DFT results

- Zr3HfO8 [#121]: r2SCAN calculated lowest direct bandgap 4.717 eV
- Si7Ge [P-43m]: PET-MAD-S 1.6 (machine-learned potential) volume per atom 20.5 Å³/atom
- GeSnSi4N8 [#1], -1.2% uniaxial deformation along [100]: SevenNet-l3i5 (machine-learned potential) E_strain 1.769 meV atom⁻¹, uniaxial stress (+ tensile, − compressive) -4.297 GPa
- Ga6NSb5 [#8]: PBE+D3 calculated E_gap 0.00 eV
- defect chalcopyrite cadmium gallium telluride [#82], under biaxial strain of -1% in the (100) plane: PBEsol reciprocal of the direction-averaged inverse hole effective mass 0.188 m_0, E_strain 1.140 meV atom⁻¹, ⟨σ_∥⟩ (tension positive) -0.524 GPa
- In3PAsSb [#156]: PBEsol (remark: without LO-TO splitting) ω_max(Γ) 300 cm⁻¹
- NaKH2 [#123]: LDA static relative permittivity 56.7
- Ti3TaSi4 [#47]: TPSS calculated E_gap 0.00 eV
- HNiS2 [#63]: LDA volume per atom 13.4 Å³/atom
- Ba2SrSn3O9 [P-3m1]: PBE (remark: doubtful) reciprocal of the direction-averaged inverse hole effective mass 1.008 m_0
- CuInS [#67]: LDA volume per atom 24.8 Å³/atom
- InBiSe3, sheet: PW91 (remark: doubtful) E_vac − E_F 5.95 eV
- AlGaO3 [#155]: r2SCAN enthalpy of formation -2.72 eV/atom
- LaPt2GeSn [#25], +3% uniaxial deformation along [001]: PBEsol largest Ge–ligand distance in the first coordination shell 2.622 angstrom
- CuCo [#187], -0.8% uniaxial deformation along [11-20]: PBEsol (remark: doubtful) uniaxial stress (+ tensile, − compressive) -1.772 GPa
- CuLuK2I6 [#225]: PBEsol a 11.45 angstrom, theoretical density 4.776 g/cm³, average nearest-neighbour interatomic distance 3.059 angstrom
- zinc-blende SnGe, +1% uniaxial deformation along [111]: PW91 electronic DOS in a window of about ±0.2 eV centered on the Fermi energy 0.066 states/eV per atom
- NaBa2Mn3O6 [Fmmm]: PBE+U highest spin moment of any atom 3.410 μB
- Ni7PtSi4 [#164], at p = 5 GPa: r2SCAN electronic DOS in a window of about ±0.4 eV centered on the Fermi energy 0.452 states/eV per atom
- Ga3InSe3S [#156]: PBE+D3(BJ) c13 11.64 GPa, c33 35.38 GPa, c44 9.77 GPa
- CrTiN2 [#166]: PBEsol electronic DOS in a window of about ±0.4 eV centered on the Fermi energy 0.406 states/eV per atom, DOS spin polarization near E_F -5.14 %, highest spin moment of any atom 1.909 μB, energy relative to the P4/mmm ordering -10.43 meV atom⁻¹
- Al2ScBiO6 [#121]: PBEsol theoretical density 6.701 g/cm³, average nearest-neighbour interatomic distance 1.965 angstrom, a 5.190 angstrom, c-axis lattice parameter 7.432 angstrom, mean distance d_avg of the 20 nearest atoms from the Bi site 2.857 angstrom
- niobium monoarsenide [#109], under biaxial strain of +2.4% in the (001) plane: CHGNet 0.3.0 (machine-learned potential) lowest q = 0 optical phonon frequency ν_opt (minus sign if imaginary) 83.34 cm⁻¹
- Ga4Al4P7As [P3m1], -1% uniaxial strain along [0001]: GFN1-xTB (tight binding) E_strain 0.891 meV atom⁻¹, uniaxial stress (+ tensile, − compressive) -1.268 GPa
- Be5S4Se [#119]: LDA (remark: doubtful) lowest q = 0 optical phonon frequency ν_opt (minus sign if imaginary) 118.6 cm⁻¹
- lutetium monosulfide [#186]: r2SCAN+D3(BJ) electronic DOS in a window of about ±0.2 eV centered on the Fermi energy 1.470 states/eV per atom, average band velocity magnitude at E_F 1.899 10⁵ m/s, ΔE relative to the B1 phase 571.8 meV atom⁻¹
- L10 FeNi: EAM (force field) volume per atom 11.3 Å³/atom [measured: volume = 11.49 Å³/atom (diffraction)]
- NiCo2Ru3 [#164]: vdW-DF-cx electronic DOS in a window of about ±0.2 eV centered on the Fermi energy 1.398 states/eV per atom, DOS spin polarization near E_F -6.62 %, highest spin moment of any atom 1.044 μB
- InSc7N8 [#10], -1.2% uniaxial deformation along [001]: PBE reciprocal of the direction-averaged inverse hole effective mass 0.423 m_0, E_strain 2.014 meV atom⁻¹, uniaxial stress (+ tensile, − compressive) -4.387 GPa
- Ti3AlO6 [R3]: MACE-MPA-0 (machine-learned potential) volume per atom 10.2 Å³/atom
- In2CaLi [#216]: RPBE (remark: without LO-TO splitting) ω_max(Γ) 246 cm⁻¹
- HBr phase III [Cmc21]: HSE06@PBE calculated E_gap 5.86 eV